First-principles data

| formula | symmetry | case | theory | remark | result | experiment |
|---|---|---|---|---|---|---|
| Pr₂Ti₃O₈Cl₂ | No. 60 | (110) face | DFT (r2SCAN) | - | cation-site H₂O adsorption energy -1.29 eV; cation-site NH₃ adsorption energy -1.20 eV; adsorption energy difference (H₂O minus NH₃) at a metal or metalloid cation site -0.09 eV | - |
| LiPbB₅O₁₀ | No. 14 | (111̄) face | DFT (r2SCAN) | - | surface energy γ 0.75 J/m² | - |
| Ti2SiSeS | P4/nmm | - | DFT (r2SCAN) | - | magnetic moment 0.00 μ_B/atom | - |
| strontium iridium oxide SrIr₂O₆ | No. 162 | - | DFT (r2SCAN) | - | calculated density 7.46 g/cc; cohesive energy (E_coh) 5.08 eV per atom | - |
| potassium manganese germanide KMn₅Ge₃ | No. 139 | - | DFT (r2SCAN) | - | mean atomic volume 18.3 Å³/atom | - |
| LiAs3O8 | P21/c | - | r2SCAN+rVV10 | - | modulus of rigidity (G) 113 GPa; tensile modulus 282 GPa | - |
| InAlO3 | Pnma | interstitial H | a hydrogen-like model (on r2SCAN's band mass) | a hydrogen-like estimate | donor ionisation energy (EC − ED) 0.06 eV; deepest defect energy level (above the VBM or below the CBM, whichever is closer) 0.06 eV | - |
| Mn4SiB4 | Immm | (101) surface | DFT (r2SCAN) | - | electron work function 4.74 eV | - |
| AuSbP₂F₁₂ | No. 64 | start: r²SCAN | G₀W₀@r2SCAN | - | minimum direct G0W0 band gap (r2SCAN starting point) 7.84 eV; Eg,dir − Eg (G0W0 on r2SCAN) 0.00 eV | - |
| Ca₆Zr₇Ti(BO₃)₁₄ | No. 148 | - | hybrid DFT (HSE06) | - | computed band gap 2.05 eV | - |
| CH₃NH₃InGe₂Cl₆ | No. 1 | - | r2SCAN+rVV10 | - | E_form -0.72 eV per atom | - |
| CaMg3Te4 | R-3m | - | HSE06 with spin-orbit coupling where it matters, at 300 K | - | m*_DOS,h (HSE06) 0.57 mₑ | - |
| thorium zirconium oxide Th₂ZrO₆ | No. 15 | - | DFT (r2SCAN) | - | modulus of rigidity (G) 56 GPa; tensile modulus 149 GPa | - |
| tribasic lead sulfate (Pb₄O₂(SO₄)(OH)₂) | - | - | r2SCAN+rVV10 | - | mean atomic volume 15.2 Å³/atom | - |
| Fe8Co2Si | C2/m | - | DFT (r2SCAN) | - | calculated density 7.80 g/cc; formation energy with respect to competing phases 53 meV per atom; cohesive energy (E_coh) 4.80 eV per atom; N(EF) 0.46 per eV per atom | - |
| AgV2O6 | P-1 | - | r2SCAN+U+rVV10 | - | magnetic moment 0.00 μ_B/atom | - |
| Gd(OH)Se | No. 11 | - | DFT (r2SCAN) | - | mean atomic volume 17.4 Å³/atom | - |
| scandium titanium carbide ScTi₄C₅ | No. 87 | - | DFT (r2SCAN) | - | calculated density 4.65 g/cc; formation energy with respect to competing phases 72 meV per atom; cohesive energy (E_coh) 6.92 eV per atom; N(EF) 0.24 per eV per atom | - |
| hafnium indium gallium nitride Hf₄InGaN₂ | No. 59 | - | DFT (r2SCAN) | - | calculated density 11.96 g/cc; formation energy with respect to competing phases 39 meV per atom; cohesive energy (E_coh) 6.19 eV per atom; N(EF) 0.32 per eV per atom | - |
| lithium molybdenum oxide Li₂MoO₄ | No. 62 | - | r2SCAN+U+rVV10 | - | calculated density 3.61 g/cc; formation energy with respect to competing phases 66 meV per atom | Li2MoO4 (R-3): density 3.03 g/cm³ (single crystal) |
| Co₃IrSi₂P₂ | No. 4 | (210) face, no spin | DFT (r2SCAN) | - | surface energy γ 1.82 J/m² | - |
| Na₂Si₃O₇ | No. 15 | element: Na | DFT (r2SCAN) | - | binding energy of the most easily removed Na atom 4.67 eV; extraction voltage of the most weakly bound Na atom 4.67 V; negative of the relaxation volume of the lowest-energy Na vacancy -2.7 Å^3; change in total magnetic moment of the cell on removing one Na atom 0.99 Bohr magnetons; Na deintercalation onset voltage 4.67 V | - |
| Os2TaAl | Fm-3m | - | r2SCAN+rVV10 | - | compression modulus 297 GPa | - |
| cesium zinc oxide Cs₆Zn₂O₅ | No. 8 | - | r2SCAN+rVV10 | - | separation between the self-trapped electron level and the bottom of the conduction band 1.05 eV; EST (electron) 0.09 eV; E_CBM − E_level for an electron self-trapped on zinc 1.05 eV | - |
| hafnium niobium selenide HfNb₃Se₂ | No. 8 | - | r2SCAN+rVV10 | - | compression modulus 95 GPa | - |
| Li3Ba4CuAs4 | P63/mmc | - | DFT (r2SCAN) | - | E_form -1.10 eV per atom | - |
| K₂ZnP₂O₇ | No. 136 | - | DFT (r2SCAN) | - | mean atomic volume 14.6 Å³/atom | volume 14.56 Å³/atom (diffraction) |
| GeB₃O₆ | No. 14 | - | DFT (r2SCAN) | - | computed band gap 5.64 eV | - |
| Heusler Co₂TiSn | No. 225 | - | DFT (r2SCAN) | - | computed band gap 0.00 eV | - |
| lithium niobium sulfide Li₃NbS₄ | No. 121 | (101) face | r2SCAN+rVV10 | - | surface energy γ 0.46 J/m² | - |
| hafnium molybdenum cobalt silicide HfMoCo₂Si₂ | No. 26 | (102) face | DFT (r2SCAN) | on the HfSi side of (102), next to Co, Hf and Si | DFT-r2SCAN reaction barrier for N₂ dissociation starting from the free molecule and clean surface 0.12 eV | - |
| Sr7PdSc16Se32 | P-1 | - | HSEsol | - | computed band gap 0.98 eV | - |